compound, space group, case, observed, theory, remark, maximum zone-center phonon frequency (no LO-TO splitting) [cm⁻¹]
tetragonal Au1 Ge1 In2 Sr1, "I4mm, tetragonal", [110] axis strained uniaxially by -0.5%, -, DFT (r2SCAN), without LO-TO splitting, 199
orthorhombic B1 F1 S1, "Amm2, orthorhombic", -, -, HSE06+D3, without LO-TO splitting, 1366
tetragonal Pb1 Ta2, "I4/mmm, tetragonal", -, -, DFT (r2SCAN), without LO-TO splitting, 162
triclinic As2 S5 Se1 Sn3, "P1, triclinic", -1% isotropic strain within the (010) plane, -, PET-OMAD-S (machine-learned potential), without LO-TO splitting, 339
orthorhombic Al1 As1 Bi1 In1, "P222_1, orthorhombic", -, -, DFT (LDA), without LO-TO splitting, 320
rhombohedral Ca3 O9 Sc4, "R-3, rhombohedral", -, -, DFT (PBEsol), without LO-TO splitting, 769
tetragonal Ba2 Cd2 O1 P2, "I4/mmm, tetragonal", -, -, DFT (PBEsol), without LO-TO splitting, 366
orthorhombic F6 N1 O2 V1, "Cmmm, orthorhombic", under 2 GPa, -, HSE06+D3(BJ), without LO-TO splitting, 2533
tetragonal Au2 Cd2 La1, "I4/mmm, tetragonal", -, -, DFT (PBEsol), without LO-TO splitting, 144
orthorhombic Cd2 In2 S8 Zn3, "F222, orthorhombic", "-3.6% biaxial strain in (001), no Poisson relaxation", -, HSEsol, without LO-TO splitting, 367
rhombohedral Ge1 S5 Sn4, "R-3m, rhombohedral", -, -, DFT (r2SCAN), without LO-TO splitting, 233
orthorhombic Cd2 S2 Se3 Zn3, "Imm2, orthorhombic", "+1.5% biaxial strain in (001), no Poisson relaxation", -, DFT (PBEsol), without LO-TO splitting, 285
rhombohedral P4 Te3, "R-3m, rhombohedral", -, -, DFT (PBEsol), without LO-TO splitting, 312
VSe2, Pnma, on the lattice of HfSe2, -, SevenNet-l3i5 (machine-learned potential), without LO-TO splitting, 266
tetragonal As2 Ga4 P1 Sb1, "I-4, tetragonal", -, -, SevenNet-0 (machine-learned potential), without LO-TO splitting, 302
tetragonal Mo1 Ta4 W5, "P4/mmm, tetragonal", -, -, DFT (PBEsol), without LO-TO splitting, 254
L12 NbZn3, -, -, -, N12, without LO-TO splitting, 231
NaBrF2, P63/mmc, at 12 GPa, -, DFT (r2SCAN), without LO-TO splitting, 597
YRhPtPd, Pmmm, -, -, MACE-MPA-0 (machine-learned potential), without LO-TO splitting, 177
monoclinic wolframite scandium orthoniobate, -, +3% isotropic strain within the (001) plane, -, DFT (r2SCAN), without LO-TO splitting, 791
rhombohedral O1 P1 Y1 Zn1, "R-3m, rhombohedral", -, -, DFT (PBEsol), without LO-TO splitting, 459
rhombohedral Cd3 S4 Te1 Zn2, "R3m, rhombohedral", -, -, Stillinger-Weber (force field), without LO-TO splitting, 442
zinc-blende mercuric telluride, -, -, "HgTe (zinc blende, F-43m): highest zone-centre phonon = 116 cm⁻¹ (film, 1.5 K, resonant Raman scattering)", PBEsol+D3, without LO-TO splitting, 118
rhombohedral Hg4 Se3 Te1, "R3m, rhombohedral", -2.4% isotropic strain within the (11-20) plane, -, DFT (PBEsol), without LO-TO splitting, 178
orthorhombic In1 Pt2 Zn1, "Pmm2, orthorhombic", with the lattice vectors of MgPt2In, -, HISS, without LO-TO splitting, 175
chalcopyrite ZnSnAs2, I-42d, -, -, hybrid DFT (HSE06), without LO-TO splitting, 236
triclinic Al1 Cd1 Ga1 S1 Se3, "P1, triclinic", "+2% biaxial strain in (001), no Poisson relaxation", -, hybrid DFT (HSE06), without LO-TO splitting, 404
trigonal Ge2 Si1 Sn1, "P3m1, trigonal", [1-100] axis strained uniaxially by +1.5%, -, DFT (PBEsol), without LO-TO splitting, 383
zinc-blende cobalt mononitride, -, [110] axis strained uniaxially by -3%, -, DFT (LDA), without LO-TO splitting, 677
tetragonal As3 Ga5 N2, "I-4m2, tetragonal", -, -, DFT (PBEsol), without LO-TO splitting, 479
orthorhombic Br4 Cu2 K1 Li1, "I222, orthorhombic", [010] axis strained uniaxially by +1%, -, DFT (PBEsol), without LO-TO splitting, 305
Li2TiF6, P-31m, -, -, DFT (r2SCAN), without LO-TO splitting, 605